Calculated properties

## Ni8Te (0 0 1) (#139), film thickness 5.4 Å
SevenNet-0 (machine-learned potential) results
surface energy: 1.5 J/m^2

## trigonal BaSi2 (P-3m1), neutral Ba vacancy, 27-atom cell, Ba-rich
PET-OMAD-S (machine-learned potential) results
energy of formation: 2.4 eV

## Zr2S3 (#12), neutral missing Zr atom (V_{Zr}) (site 1 of 3), supercell of 30 atoms, under sulfur-rich conditions
PET-OMat-S (machine-learned potential) results
energy of formation: -1.2 eV

## YSc2N3 (P-3m1), neutral Y vacancy, 24-atom cell, from the pure elements
WC results
remark: doubtful: it includes the strain energy of another functional's geometry
energy of formation: 8.9 eV

## Al2Ta3C (#213), substitutional Si impurity at the Al site (Si_{Al}), site fraction 1/8
DFT-r2SCAN results
lattice parameter a: 7.039 Å
average distance from the dopant site to its 12 nearest neighbors: 2.841 Å
atomic volume change ΔΩ/Ω0: -0.820 %

## Al3Ga2PAs4 (#44)
DFT-r2SCAN results
cell volume per atom: 22 A^3/atom

## V2O5 (Cc), neutral He interstitial, 28-atom cell, V-rich
DFT-PBEsol results
energy of formation: 0.0 eV

## Al6Ru (#63)
DFT-HSE06 results
near-Fermi-level density of states (DOS, window half-width ≈ 0.4 eV): 0.221 states/eV per atom

## TiAl3-type InPd3 (#139), substitutional Si impurity at the Pd site (Si_{Pd}) (site 2 of 2), site fraction 1/24
DFT-HSE06 results
remark: doubtful: it includes the strain energy of another functional's geometry
substitution energy E_sub: 0.4 eV

## Ca2Ga3Al (Cm), (010) surface, 4.5 Å film
DFT-HSE06 results
remark: doubtful: it includes the strain energy of another functional's geometry
surface energy: 0.9 J/m^2

## ordered NbAs0.5P0.5 (#8)
r2SCAN+rVV10 results
remark: doubtful: it includes the strain energy of another functional's geometry
E_f: -0.9 eV atom⁻¹

## ordered Sr2Sb0.5As0.5 (#123), substitutional Y impurity at the Sr site (Y_{Sr}), site fraction 1/16
r2SCAN+D3(BJ)+SOC results
remark: doubtful: it includes the strain energy of another functional's geometry
substitution energy E_sub: 0.8 eV

## SrMg2Ag, (001) film, about 13 Å thick
DFT-r2SCAN results
calculated energy gap: 0.0 eV

## W3MoSe5Te3 (P1), neutral Se-on-Te antisite (next to 3 W), 24-atom cell
r2SCAN+rVV10 results
mean radial displacement of the defect's first coordination shell (positive outward): -0.043 Å
maximum displacement of a host atom from its unrelaxed position: 0.057 Å

## TaVMn (Imma)
DFT-r2SCAN results
lattice parameter a: 4.954 Å
b: 4.994 Å
lattice constant c: 6.731 Å

## KGeTe3 (0 0 1) (#2), film thickness 13.0 Å
r2SCAN+rVV10 results
surface energy: 0.3 J/m^2

## Ni5Ir (#38)
MS-PBEl results
near-Fermi-level density of states (DOS, window half-width ≈ 0.4 eV): 1.229 states/eV per atom
spin polarization P close to the Fermi level: -43.43 %
maximum local spin moment: 0.928 μB

## Mg14SiSb (#187), neutral interstitial N atom (N_{i}), pure-element reservoirs, 32-atom supercell
r2SCAN+rVV10 results
remark: doubtful: it includes the strain energy of another functional's geometry
energy of formation: -2.0 eV

## InPd2SrSi (1 0 0) (#129), film thickness 8.7 Å
r2SCAN+SOC results
surface energy: 0.9 J/m^2

## MgYAl4 (Immm), (100) surface, 8.9 Å film
r2SCAN+rVV10 results
E_vac − EF: 4.2 eV

## CrB (Cmcm), (100) surface, 4.3 Å film
DFT-r2SCAN results
surface energy: 4.4 J/m^2

## cubic Hf3N4 (#220), neutral native N interstitial (N_{i}), simulation box of 28 atoms
HSEsol results
calculated widest DOS gap near the Fermi level EF: 1.013 eV
calculated HOMO-LUMO energy gap ΔEHL: 0.498 eV
total spin magnetic moment of the cell: 1 μB
maximum local spin moment: 0.288 μB
measured: undoped Hf3N4 (I-43d): band gap 2.05 eV (soft X-ray absorption and emission spectroscopy)

## CsI2Br (0 1 0) (#62), film thickness 13.1 Å
r2SCAN+D4 results
CBM depth below vacuum: 3.8 eV

## Zr2BN (0 0 1) (#63), film thickness 9.5 Å
DFT-PBEsol results
near-Fermi-level density of states (DOS, window half-width ≈ 0.2 eV): 0.432 states/eV per atom